Compound & Symmetry & Case & Method & Average volume per atom [Å³ per atom] & experiment \\
\hline
As2 Ga2 In3 P3 & R3m & pressurized to 1 GPa & DFT-PBEsol & 24.0 & - \\
Si3 Ti1 V4 & I4/mcm & - & DFT-PBE & 13.4 & - \\
normal spinel magnesium aluminate & - & -1% isotropic strain within the (001) plane & PBEsol+D3 & 9.5 & unstrained MgAl2O4 (Fd-3m): volume 9.45 Å³/atom (diffraction) \\
MgZnF4 & Cmmm & -0.75% biaxial strain in the (001) plane & PBE+D4 & 11.7 & - \\